DFT results

compound, space group, system, theory, result, experiment
cubic boron arsenide, -, -, HSEsol, elastic constant C33 302 GPa; elastic constant C44 164 GPa; elastic constant C66 164 GPa, "C44 = 173 GPa (single crystal, 295 K, picosecond interferometry)"
CdI2-type GeI2, P-3m1, on the r2SCAN+rVV10 structure, HSE06 with spin-orbit coupling, "theoretical smallest direct band-gap energy E_g,dir 2.43 eV", band gap = 2.59 eV (optical measurement)
rutile zinc difluoride, -, -, revPBE+D3, ε_∞ 2.54, -
Ba4Ga4SnSe12, P-421c, -, BLYP, a 14.272 angstrom; c lattice constant 6.703 angstrom, "a = 13.607, c = 6.51 Å (153 K, diffraction)"
PtHg2, P4/mmm, -, BLYP, a 4.980 angstrom; c lattice constant 3.039 angstrom, "a = 4.687, c = 2.913 Å (diffraction)"
silicon pyrophosphate (SiP2O7), Pa-3, -, SCAN, volume per atom 11.2 Å³ per atom, SiP2O7 (P21/c): volume = 10.88 Å³/atom (diffraction)
gahnite (zinc aluminate), -, -, r²SCAN, volume per atom 9.4 Å³ per atom, volume = 9.44 Å³/atom (diffraction)
paraelectric antimony sulfide iodide, -, -, SCAN, shear modulus (isotropic average) 12.2 GPa; E_iso 29.7 GPa; Poisson coefficient ν in the isotropic approximation 0.217; elastic constant C11 23.8 GPa; elastic constant C12 6.2 GPa; elastic constant C13 9.0 GPa, -